DFT results

| crystal | symmetry | case | functional | remark | result | observed |
|---|---|---|---|---|---|---|
| SrCaAu2Ga2 | P-3m1 | -2% [0001] uniaxial strain | r²SCAN | doubtful: the k-mesh, or the interpolation on it, may be too coarse | D(E) averaged from about 0.2 eV below to about 0.2 eV above EF 0.522 states/eV per atom | - |
| RuPtPdCu | F-43m | on the lattice of FePtPdCu | LDA | - | D(E) averaged from about 0.2 eV below to about 0.2 eV above EF 1.435 states/eV per atom; mean Fermi velocity ⟨vF⟩ 2.171 10⁵ m/s; spin polarisation of the electronic states near the Fermi level -15.90 %; maximum spin magnetic moment on a single atom 0.902 μB | - |
| Mn5AlSi4 | P4/mmm | - | PBEsol+DMFT | - | maximum long-time d-shell magnetic moment in the paramagnetic phase 2.059 μB; max. instantaneous d moment 2.649 μB | - |
| SrCu2GeSb2 | P-3m1 | +2% (0001) biaxial strain | PET-MAD-S 1.6 (machine-learned potential) | - | mean atomic volume 22.7 Å³/atom | - |
| carbon dioxide phase III | - | at p = 2 GPa | PBEsol+D3(BJ) | - | hole effective mass mh* harmonically averaged over directions 2.563 mₑ | - |
| GeSe | F-43m | - | TM | doubtful: it includes the strain energy of another functional's geometry | ΔE relative to Pmma 362.4 meV atom⁻¹ | - |
| RbRuO3 | P21/c | at the lattice parameters of KRuO3 | GGA-PBEsol | - | average nearest-neighbour interatomic distance 1.984 Å; mean distance between the rubidium site and the 5 closest atoms 2.833 Å | - |
| distrontium iridium tetroxide (Sr2IrO4) | P4/mmm | -3% (100) biaxial strain | LDA | doubtful: a missing or small moment may come from starting with too little spin, or none | maximum spin magnetic moment on a single atom 0.001 μB | unstrained Sr2IrO4 (tetragonal layered perovskite, I41/acd): ordered moment = 0.208 μB (single crystal, for Ir, 4 K, single-crystal neutron diffraction) |
| HgInAsSe | R3m | - | PET-OMat-S (machine-learned potential) | - | Voigt–Reuss–Hill shear modulus 19.42 GPa; modulus of elasticity (Hill average) 50.72 GPa; elastic modulus C11 71.29 GPa; elastic modulus C12 28.14 GPa; elastic modulus C13 27.30 GPa; elastic modulus C33 84.33 GPa | - |
| Pb2SnCdTe4 | R3m | R3m configuration, 30% heteroatomic pairs | PET-OMAD-S (machine-learned potential) | - | heat of formation -0.33 eV atom⁻¹ | - |
| BaSr2RuSb2O6 | P3m1 | +2% (0001) biaxial strain | PET-MAD-S 1.6 (machine-learned potential) | - | energy relative to the unstrained structure 6.498 meV atom⁻¹; avg. in-plane stress (+ = tension) 3.120 GPa | - |
| AgCu2Cl4 | P-42m | at p = 4 GPa | PBEsol+DMFT | - | maximum long-time d-shell magnetic moment in the paramagnetic phase 0.007 μB; max. instantaneous d moment 0.169 μB; quasiparticle mass enhancement 1.000 | - |
| diiron boride (Fe2B) | I4/mcm | parallel spins | r²SCAN | doubtful | mean atomic volume 9.1 Å³/atom | Fe2B (I4/mcm): volume = 9.24 Å³/atom (diffraction) |
| NbCo4Ge6 | I-42m | - | r²SCAN | - | heat of formation -0.05 eV atom⁻¹ | - |
| wurtzite ZnSe | P63mc | -2.25% uniaxial strain along [1-100], other dimensions held | MGGAC | - | hole effective mass mh* harmonically averaged over directions 0.461 mₑ | unstrained ZnSe (zincblende, F-43m): hole mass = 0.6 m_e (300 K) |
| Ga2CuAgO4 | P-6m2 | - | GGA-PBEsol | - | Voigt–Reuss–Hill shear modulus 54.04 GPa; modulus of elasticity (Hill average) 145.8 GPa; elastic modulus C11 245.0 GPa; elastic modulus C12 88.66 GPa; elastic modulus C13 94.15 GPa | - |
| CoPd3 | P4/nmm | at the lattice parameters of CoNi3 | HSE | - | D(E) averaged from about 0.2 eV below to about 0.2 eV above EF 0.514 states/eV per atom; spin polarisation of the electronic states near the Fermi level -57.52 %; maximum spin magnetic moment on a single atom 2.112 μB | unstrained CoPd3 (phase not stated): ordered moment = 1.92 μB (for Co, neutron diffraction) |
| ZrAu5Ag2 | I4/mmm | - | MACE-MPA-0 (machine-learned potential) | without LO-TO splitting | highest Γ-point phonon frequency 150 cm⁻¹ | - |
| 3R-niobium disulfide | R3m | at p = 4 GPa | HSEsol | - | D(E) averaged from about 0.2 eV below to about 0.2 eV above EF 0.648 states/eV per atom; mean Fermi velocity ⟨vF⟩ 3.333 10⁵ m/s | - |
| LaPd6As | P4/mmm | - | r²SCAN | - | K0 134 GPa | - |
| C8H4N2O2 | P21/c | - | evGW0@PBEsol | - | theoretical energy gap 5.84 eV | - |
| ScHfNO2 | I212121 | - | WC | doubtful: it includes the strain energy of another functional's geometry | heat of formation -2.78 eV atom⁻¹ | - |
| manganese sulfide (MnS) | P63mc | at the lattice parameters of MgS | LDA+SOC | - | net magnetization 2.45 Bohr magnetons per atom | - |
| hcp argon | P63/mmc | - | optB86b-vdW | - | conduction-band effective mass 0.61 mₑ | Ar (solid, Fm-3m): electron mass = 0.45 m_e (from Wannier series of methyl iodide impurity, impurity absorption spectra) |
| La2FeTe | R-3m | - | HSE | - | heat of formation -0.66 eV atom⁻¹ | - |
| Hf2Nb2WC5 | R3m | - | MACE-MPA-0 (machine-learned potential) | - | Voigt–Reuss–Hill shear modulus 184.3 GPa; modulus of elasticity (Hill average) 464.7 GPa; elastic modulus C11 549.2 GPa; elastic modulus C12 188.0 GPa; elastic modulus C13 221.4 GPa; elastic modulus C33 549.2 GPa | - |
| LuCu6S8 | Fm-3m | - | GGA-PBEsol | - | K0 74 GPa | - |
| CuCr5Se8 | F-43m | - | AM05 | - | net magnetization 1.07 Bohr magnetons per atom | - |
| Mn3Fe2Pt | P3m1 | - | WC | not the ground state | theoretical energy gap 0.00 eV | - |
| Cu9In2Ge | I4/mmm | I4/mmm order with 56% unlike pairs | GGA-PBEsol | - | heat of formation 0.01 eV atom⁻¹ | - |
| CdFeIr2 | Fm-3m | - | SOGGA | - | theoretical energy gap 0.00 eV | - |
| L12 TiAl3 | Pm-3m | +0.75% biaxial strain in the (001) plane | EAM (force field) | - | mean atomic volume 16.7 Å³/atom | - |